Calculated properties

rutile ruthenium(IV) oxide by DFT-PBEsol => mass density 7.191 g/cm^3, ⟨d_NN⟩ 1.931 angstrom, unit cell dimension a 4.461 angstrom, unit-cell parameter c 3.088 angstrom, average Ru-site bond length (6 nearest neighbors) 1.957 angstrom; vs observed: density = 6.97 g/cm³ (tetragonal, relative density), a = 4.497, c = 3.105 Å (rutile)
LuAgTa4O12 in P-1 by PET-MAD-S 1.6 (machine-learned potential) => B_0 111 GPa
Pb2SnHfO6 in P4/mmm by SevenNet-l3i5 (machine-learned potential) => V/N 14 Å3/atom
LaLuO3 in P-3m1, at 3 GPa by DFT-PBE => change in cell volume -2.239 %
hcp elemental silver in P6_3/mmc by DFT-r2SCAN => V/N 17 Å3/atom; vs observed: volume = 17.81 Å³/atom (diffraction)
GeC7 in P-43m, +1% biaxial strain in (001), no Poisson relaxation by GFN1-xTB (tight binding) => theoretical minimum direct band gap 4.234 eV
Ca2ZrHfO6 in P4/mmm by SevenNet-l3i5 (machine-learned potential) => C44 62.12 GPa, Voigt-Reuss-Hill Poisson ratio ν_VRH 0.277, polycrystalline longitudinal sound velocity 7.268 km s⁻¹, isotropic aggregate V_S 4.036 km s⁻¹, θ_D from elastic constants 553.7 K
Pt3Au in Pm-3m, on the lattice of Fe3Au by AM05 => average electron speed at the Fermi level 4.800 10⁵ m/s, modulus of rigidity (Hill average) 165.9 GPa, Hill Young's modulus E_H 460.0 GPa, C11 793.4 GPa, C12 612.7 GPa, C44 249.0 GPa
Ga3AsSb2 in P3m1 by DFT-PBE => ΔE_f -0.2 eV/atom
CdAl2Se4 in Fd-3m by DFT-r2SCAN => modulus of rigidity (Hill average) 29.06 GPa, Hill Young's modulus E_H 76.83 GPa, C11 90.57 GPa, C12 62.60 GPa, C44 47.20 GPa
Al3P2As in I-4m2, constrained to the Ga3P2As lattice by MACE-MPA-0+D3(BJ) (machine-learned potential) => modulus of rigidity (Hill average) 41.44 GPa, Hill Young's modulus E_H 108.7 GPa, C11 161.3 GPa, C12 45.77 GPa, C13 79.87 GPa, C33 131.6 GPa
rutile (titania), under biaxial strain of -3% in the (110) plane by DFT (LDA) => V/N 10 Å3/atom; vs observed: unstrained TiO2 (P42/mnm): volume = 10.38 Å³/atom (diffraction)
kesterite CZTSe in I-4, +3% biaxial strain in (100), no Poisson relaxation by SevenNet-0 (machine-learned potential) => E_strain 14.07 meV per atom, mean biaxial stress (tension positive) 2.940 GPa
LiGaAsCl in I2_12_12_1, at 1.5 gigapascals by DFT-PBE (remark: without LO-TO splitting) => maximum zone-center phonon frequency (no LO-TO splitting) 351 1/cm
CuSbF2Br2 in P4mm by DFT (LDA) (remark: doubtful) => minimum optical phonon frequency ω_min at the Γ point (imaginary modes negative) 27.66 1/cm
Zr2Mn3Si4 in Cmce by DFT-PBE => highest spin moment of any atom 1.780 Bohr magnetons
Pt3Cu in Pmmm, uniaxial strain ε = -1.2% along [001] by MEAM (force field) => V/N 14 Å3/atom
KSc2AgO4 in C2/m, +1.5% uniaxial strain along [100] by DFT-PBEsol => E_strain 0.119 meV per atom, σ (uniaxial, tension positive) 0.358 GPa
Mg2Pb in Fm-3m, -2% uniaxial strain along [110] by DFT-PBEsol => theoretical bandgap 0.0 eV
In2AlGaAsSb3 in Amm2 by DFT-PBEsol => theoretical bandgap 0.0 eV
CoFe3B4 in Pm, under biaxial strain of -2.4% in the (010) plane by DFT-PBE => longest B bond length in the first coordination shell 1.831 angstrom, ε_zz (z normal to the (010) plane) 2.720 %
Nb3CoNi4Si4 in Pm by DFT-r2SCAN => ΔE_f -0.6 eV/atom
In2PSb in R3m, uniaxial strain ε = -0.75% along [0001] by vdW-DF-cx => V/N 30 Å3/atom
Zr4WC5 in R-3m, [0001] axis strained by +3%, remaining dimensions unchanged by MACE-MPA-0 (machine-learned potential) => E_strain 17.95 meV per atom, σ (uniaxial, tension positive) 14.48 GPa